Simulation summary

r2SCAN+rVV10 gives Ba2TeCl3 (P1) an E_f of -2.56 eV atom⁻¹.
PBE gives Cs3BO3 (C2) (no spin) an E_f of -1.83 eV atom⁻¹.
r2SCAN gives orthorhombic CsPS₃ (Immm) an E_f of -0.85 eV atom⁻¹.
r2SCAN predicts that cubic calcium molybdenum fluoride (CaMoF₃) (Pm3̄m) has an E_f of -2.26 eV atom⁻¹.
PBE gives ReBe3 (P63/mmc) an E_f of -0.07 eV atom⁻¹.
PBE predicts that rhombohedral bismuth iodide (BiI₃) (R3̄) has an E_f of -0.49 eV atom⁻¹. As measured, BiI3 (AsI3 type, R-3) has a formation enthalpy of -0.39 eV/atom (298 K).
PBE gives TaNbS (P4/nmm) an E_f of -0.66 eV atom⁻¹.
r2SCAN+U gives ZnMnF4 (P2/c) an E_f of -2.78 eV atom⁻¹.
r2SCAN+U predicts that Co3Ru2Br12 (P31m) has an E_f of -0.57 eV atom⁻¹.
vdW-DF3-opt2 predicts that hexagonal potassium copper selenide (KCuSe) (P6₃/mmc) has an E_f of -0.71 eV atom⁻¹.
r2SCAN predicts that orthorhombic ZrCu₂Be₃ intermetallic (Cmmm) has an E_f of -0.21 eV atom⁻¹.
r2SCAN gives Th3Mn2Fe5Co2 (C2/m) an E_f of 0.00 eV atom⁻¹.
r2SCAN predicts that tetragonal CaIr₄Ga₄ intermetallic (I4/mmm) has an E_f of -0.58 eV atom⁻¹.
r2SCAN+rVV10 predicts that orthorhombic GdO(OH) (Pmn2₁) has an E_f of -2.80 eV atom⁻¹.
r2SCAN gives FeNiAl2 (Fm-3m) an E_f of -0.45 eV atom⁻¹. Experimentally, AlFe0.5Ni0.5 (alloy, Pm-3m) has a formation enthalpy of -89 kJ/mol (high-temperature direct synthesis calorimetry).
r2SCAN+U predicts that Cs2CoO3 (Cm) has an E_f of -1.28 eV atom⁻¹.
r2SCAN gives Sc5ZnGa (R3m) an E_f of -0.28 eV atom⁻¹.
HSE06+D3 gives monoclinic LaCI (C2/m) an E_f of -1.04 eV atom⁻¹.
HSE06 predicts that CsNaTl2Be2F8 (P-3m1) has an E_f of -2.85 eV atom⁻¹.
r2SCAN gives rhombohedral sodium tantalum oxide (NaTaO₃) (R3̄) an E_f of -2.88 eV atom⁻¹. Experiment gives NaTaO3 (orthorhombic perovskite, Pnma) a formation enthalpy of -1378 kJ/mol (powder, 298 K, oxide melt solution calorimetry with thermochemical cycle).
r2SCAN+rVV10 gives monoclinic Zn₂(OH)₄·3H₂O (C2) an E_f of -1.16 eV atom⁻¹.
HSE06+D3 gives monoclinic rubidium palladium oxide (RbPd₃O₆) (Cm) an E_f of -0.51 eV atom⁻¹.
r2SCAN gives PdBe5 (F-43m) an E_f of -0.32 eV atom⁻¹.
r2SCAN+D4 gives triclinic SeOCl₂ (P1̄) an E_f of -0.59 eV atom⁻¹.
PBE predicts that orthorhombic potassium copper cobalt sulfide (KCuCoS₂) (Cccm) has an E_f of -0.58 eV atom⁻¹.
PBEsol predicts that orthorhombic palladium rhodium oxide (PdRhO₄) (Pmmm) has an E_f of -0.64 eV atom⁻¹.
r2SCAN+rVV10 predicts that monoclinic calcium lead oxide (Ca₄PbO₅) (P2₁/m) has an E_f of -2.84 eV atom⁻¹.
r2SCAN+rVV10 predicts that La3Te4 (I-43d) has an E_f of -1.87 eV atom⁻¹.
r2SCAN predicts that InAlO3 (C2/m) has an E_f of -2.54 eV atom⁻¹.
HSE06+D3 predicts that rhombohedral potassium chromium fluoride (K₃Cr₄F₁₂) (R3̄) has an E_f of -2.92 eV atom⁻¹.
r2SCAN+U gives monoclinic MnCrGeO₆ (C2/m) an E_f of -1.93 eV atom⁻¹.
r2SCAN predicts that tetragonal ordered HfGe₀.₅Si₀.₅O₄ (I4̄) has an E_f of -3.11 eV atom⁻¹.